First-principles data

Task: estimate the PBEsol result for Nb4IrRhAl6 in P-3m1.
Answer: formation energy -0.60 eV/atom

Task: estimate the SevenNet-l3i5 (machine-learned potential) result for LuSbO4 in P2/c.
Answer: V/N 12.7 Å^3/atom

Q: What does rVV10 give for C2H6Cl5TaS in Cmc21?
A: The lowest zone-centre optic mode frequency (negative when imaginary) is 13.73 cm-1.

Q: What does r2SCANh give for HoSCl in Pmmn (at 8 GPa)?
A: The max. atomic spin moment ms is 3.929 μ_B.

Task: estimate the LDA result for VMn2Ge in P4/mmm (-2.4% (100) biaxial strain).
Answer: magnetization M 0.18 μB/atom

Q: What does PBEsol give for Pb2Cd3SnTe6 in P3m1?
A: The V/N is 29.7 Å^3/atom.

Task: estimate the r2SCAN result for FeAg2Al3Ga3 in P-62m.
Answer: V/N 15.5 Å^3/atom

Task: estimate the GFN1-xTB (tight binding) result for C7Si5 in Pm.
Answer: V/N 10.1 Å^3/atom

Q: What does HSE06+D3 give for orthorhombic HgO?
A: The lattice constant a is 6.651 Å, the unit-cell edge length b is 5.715 Å, the cell length c is 3.625 Å, the D_calc is 10.44 g/cm3 and the average nearest-neighbor distance ⟨dNN⟩ is 2.029 Å.
In the lab, HgO (Pnma) shows a = 6.612, b = 5.52, c = 3.521 Å (on the paper's own axes) and a density of 11.21 g/cm³ (montroydite, 298 K, X-ray density).

Q: What does HSE06+D3(BJ) give for ordered PtSe1.2Te0.8 in P-3m1?
A: The density of electronic states g(E) within roughly 0.4 eV on either side of the Fermi level is 0.270 states/eV per atom.

Q: What does PBEsol give for Co3Al2Si in P-3m1?
A: The density of electronic states g(E) within roughly 0.2 eV on either side of the Fermi level is 0.458 states/eV per atom, the spin polarisation near the Fermi level is 47.67 %, the max. atomic spin moment ms is 0.451 μ_B, the MAE (positive for easy axis) is 0.001 meV atom⁻¹, the uniaxial magnetocrystalline anisotropy constant Ku (positive for easy axis) is 0.018 MJ/m³ and the orbital contribution to the magnetic moment of the most magnetic element is 0.013 μ_B.

Task: estimate the r2SCAN result for BeAg2GeS4 in I-42m.
Answer: formation energy -0.49 eV/atom

Task: estimate the HSE12s result for La4PtZn2Pd in Pmm2.
Answer: V/N 27.2 Å^3/atom

Q: What does MACE-MPA-0 (machine-learned potential) give for CoPd4Ga5 in P4/mmm?
A: The V/N is 14.3 Å^3/atom.

Task: estimate the HSE06 result for Sr2FeCuO4 in C2/m (at 1.5 GPa).
Answer: V/N 14.9 Å^3/atom

Task: estimate the PBEsol result for Sc8AsP3Te4 in R-3m.
Answer: lowest zone-centre optic mode frequency (negative when imaginary) 81.50 cm-1

Task: estimate the HSE06 result for Nb2Co3Al in P4/mmm.
Answer: calculated band gap 0.00 eV

Task: estimate the SOGGA11-X result for half-Heusler ZrPdPb in F-43m.
Answer: calculated Eg^dir 2.676 eV

Task: estimate the GFN1-xTB (tight binding) result for Ge2Si11C in Imm2.
Answer: V/N 20.4 Å^3/atom

Task: estimate the WC result for VHg in R-3m (remark: not the ground state).
Answer: calculated band gap 0.00 eV

Task: estimate the HISS+SOC result for ScZr2Ag3Al3 in Amm2.
Answer: density of electronic states g(E) within roughly 0.2 eV on either side of the Fermi level 0.357 states/eV per atom

Q: What does r2SCAN give for Mg2MoO5 in Cmcm?
A: The directional harmonic mean hole mass ⟨1/mh*⟩⁻¹ is 1.754 mₑ.

Task: estimate the PBEsol result for ordered PbSnMg0.5Cd0.5Se3 in C2 (remark: doubtful: the gap is so narrow that the bands may be crossed or inverted).
Answer: calculated band gap 0.07 eV

Q: What does HSE06+D3 give for CdClI in P21/m (uniaxial strain ∥ [001]: +3.6%, transverse dimensions constant)?
A: The electron effective mass is 0.33 mₑ.